Calculated properties

Q: What does DFT-r2SCAN give for InHg (space group #166)?
A: The hexagonal lattice constant a is 3.730 Å and the c-axis length of the hexagonal unit cell is 12.868 Å.

Q: What does DFT-r2SCAN give for layered hexagonal (held flat) AlN with compensating vacancies on 4.17% of the cation sites and compensating vacancies on 4.17% of the N sites (unstrained Al46N46 supercell)?
A: The lattice constant a is 3.301 Å and the c-axis length is 4.146 Å.

Task: estimate the r2SCAN+rVV10 result for wurtzite ZnO doped with 25% Cd on the cation sites ((0001) film, equibiaxial strain +3%, one SQS realization, cell contents Zn36Cd12O48) (remark: not checked against measurements).
Answer: lattice constant a 3.419 Å and c-axis length 5.089 Å

Task: estimate the DFT-r2SCAN result for wurtzite AlN with Sc on 41.7% of the cation sites, with the dopants filling whole columns along c (stress-free, Al28Sc20N48 cell).
Answer: lattice constant a 3.310 Å and c-axis length 4.984 Å

Q: What does DFT-PBEsol give for Ti-site-substituted CaTiO3 in the perovskite structure (4 Zr per 8 f.u.) (space group P1, single quasi-random configuration, relaxed stress-free cell, referred to pseudocubic axes a ≤ b ≤ c) (remark: not checked against measurements)?
A: The a is 3.903 Å, the b-axis length is 3.904 Å, the cell length c is 3.918 Å, the volume per formula unit is 59.66 Å^3, the mean angle subtended at a shared anion by adjacent octahedral cations is 148.4 degrees and the maximum angular distortion of the unit cell from 90° is 1.7 degrees.

Experiment gives Ta2Be (I4/mcm) a = 5.99, c = 4.85 Å (CuAl2 type).
Q: What does DFT-r2SCAN give for Ta2Be (space group I4/mcm)?
A: The a is 6.0134 Å and the unit cell dimension c is 4.8921 Å.

Q: What does DFT-HSE06 give for wurtzite BeO doped with 4.17% Zn on the cation sites (zero external stress, random alloy modelled by one Be46Zn2O48 SQS) (remark: not checked against measurements)?
A: The lattice constant a is 2.709 Å and the c-axis length is 4.397 Å.

Task: estimate the DFT-r2SCAN result for wurtzite Zn0.67Mg0.33O doped with 8.33% Be on the cation sites (zero external stress, random alloy modelled by one Zn28Mg16Be4O48 SQS) (remark: not checked against measurements).
Answer: lattice constant a 3.203 Å and c-axis length 5.097 Å

When Ga2RhLi (Fm-3m) is measured, a = 6 Å (single crystal, 295 K, single-crystal X-ray diffraction).
Q: What does DFT-PBEsol give for Heusler Ga2RhLi?
A: The a is 5.988 Å.

Q: What does DFT-PBEsol give for rock salt-type Al0.75Sc0.25N:Ca,Zr (2.08% Ca, 2.08% Zr, relative to all cations) (zero external stress, random alloy modelled by one Al34Sc12ZrCaN48 SQS) (remark: not checked against measurements)?
A: The lattice constant a is 4.204 Å.

In experiments on In3La (Pm-3m), a = 4.732 Å.
Task: estimate the DFT-PBEsol result for In3La (space group #221).
Answer: a 4.706 Å

Q: What does DFT (LDA) give for wurtzite GaN doped with 16.7% Sc on the cation sites ((0001) film, equibiaxial strain -1%, one SQS realization, cell contents Ga40Sc8N48) (remark: not checked against measurements)?
A: The lattice constant a is 3.176 Å and the c-axis length is 5.195 Å.

Task: estimate the DFT-PBEsol result for vacancy-compensated Er-doped Pca2₁ HfO2, Er on 6.25% of cation sites and vacancies on 1.56% of O sites ((001) film, equibiaxial strain -2%, one SQS realization, cell contents Hf30Er2O63) (remark: not checked against measurements).
Answer: lattice constant a 5.135 Å, b-axis lattice constant 4.931 Å and c-axis length 5.140 Å

Task: estimate the DFT-r2SCAN result for wurtzite AlN doped with 8.33% Gd on the cation sites ((0001) film, equibiaxial strain +1%, one SQS realization, cell contents Al44Gd4N48) (remark: not checked against measurements).
Answer: lattice constant a 3.204 Å and c-axis length 5.009 Å

Q: What does DFT (LDA) give for wurtzite-type AlN with magnesium substituted on 25% and zirconium on 25% of the cation sites (zero external stress, random alloy modelled by one Al24Mg12Zr12N48 SQS) (remark: not checked against measurements)?
A: The lattice constant a is 3.321 Å and the c-axis length is 4.901 Å.

Task: estimate the DFT-PBEsol result for the Ruddlesden-Popper phase Ba3Ti2O7 (-2% biaxially strained (001) film, I4/mmm structure, axes as in the high-symmetry RP parent cell, a ≤ b) (remark: not checked against measurements).
Answer: a 3.915 Å, b-axis length 3.915 Å, cell length c 21.424 Å, volume per formula unit 164.16 Å^3 and mean angle subtended at a shared anion by adjacent octahedral cations 179.4 degrees